First-principles data

| crystal | space group | case | functional | remark | K0 [GPa] | expt. |
|---|---|---|---|---|---|---|
| Mo2TaC2N | No. 164 | - | r²SCAN | - | 335 | - |
| WSiC2 | No. 186 | - | GGA-PBEsol | - | 235 | - |
| BaSr3Te4 | Pm-3m | - | PET-OMAD-S (machine-learned potential) | - | 34 | - |
| HgZnSTe | R3m | - | GGA-PBEsol | - | 55 | - |
| Li2SiO3 | No. 36 | - | PET-OMAD-S (machine-learned potential) | - | 77 | - |
| YScIn2N4 | No. 160 | - | GGA-PBEsol | - | 183 | - |
| Sc2AgRh | No. 123 | - | PET-OMAD-S (machine-learned potential) | - | 114 | - |
| 1T-PtTe2 | - | - | GGA-PBEsol | - | 68 | - |
| ordered Cs0.25Rb0.75I | No. 221 | - | DFT-LDA | - | 15 | - |
| RbAuTe | No. 194 | - | GGA-PBEsol | - | 32 | - |
| ZrWC2 | P-6m2 | - | PET-OMAD-S (machine-learned potential) | - | 282 | - |
| Li2AuSn | F-43m | at 8 GPa | GGA-PBEsol | - | 104 | - |
| dolomite CaMgC2O6 | - | - | PET-OMAD-S (machine-learned potential) | - | 93 | bulk modulus 94 GPa (dolomite) |
| B1 ScAs | - | at 15 GPa | PET-OMAD-S (machine-learned potential) | - | 149 | - |
| AuCu3-type YIn3 | No. 221 | - | GGA-PBEsol | - | 63 | - |
| cubic ZrAl3 | - | - | PET-OMAD-S (machine-learned potential) | - | 95 | - |
| TaRuN | No. 129 | - | GGA-PBEsol | - | 321 | - |
| ZnTe | - | at 1 GPa | GGA-PBEsol | - | 55 | ZnTe (zincblende, F-43m) at ambient pressure: bulk modulus 51 GPa |
| HfZrBSi | No. 123 | - | r²SCAN | - | 137 | - |
| La3Cd2Hg | No. 164 | - | PET-MAD-S 1.6 (machine-learned potential) | - | 49 | - |
| ScPb3S4 | No. 221 | - | GGA-PBEsol | - | 66 | - |
| Ag3Sn | No. 221 | - | GGA-PBEsol | - | 100 | - |
| LaScO3 | No. 187 | - | PET-OMAD-S (machine-learned potential) | - | 125 | - |
| dhcp La | P63/mmc | - | PET-OMAD-S (machine-learned potential) | doubtful: it relaxed to a cell whose proportions differ from the given one's by over 8% | 29 | bulk modulus 27.9 GPa (dhcp, 300 K) |
| chalcopyrite AgAlSe2 | I-42d | - | GGA-PBEsol | - | 62 | - |
| Pt2CuAl | I-4m2 | - | r²SCAN | - | 209 | - |
| AlB2P3 | No. 119 | - | GGA-PBE | - | 124 | - |
| LiF | - | - | GGA-PBEsol | - | 75 | bulk modulus 67.1 GPa (rocksalt, 293 K) |
| TaRuCo2 | P4/mmm | - | GGA-PBE | - | 256 | - |
| 4H-Ge | P63/mmc | started as P63/mmc | PET-OMAD-S (machine-learned potential) | - | 62 | Ge (diamond cubic, Fd-3m): bulk modulus 75.8 GPa |
| HgTe | F-43m | at 8 GPa | GGA-PBEsol | - | 80 | HgTe (F-43m) at ambient pressure: bulk modulus 47.59 GPa |
| Cd2TeSe | Cm | - | PET-OMAD-S (machine-learned potential) | - | 45 | - |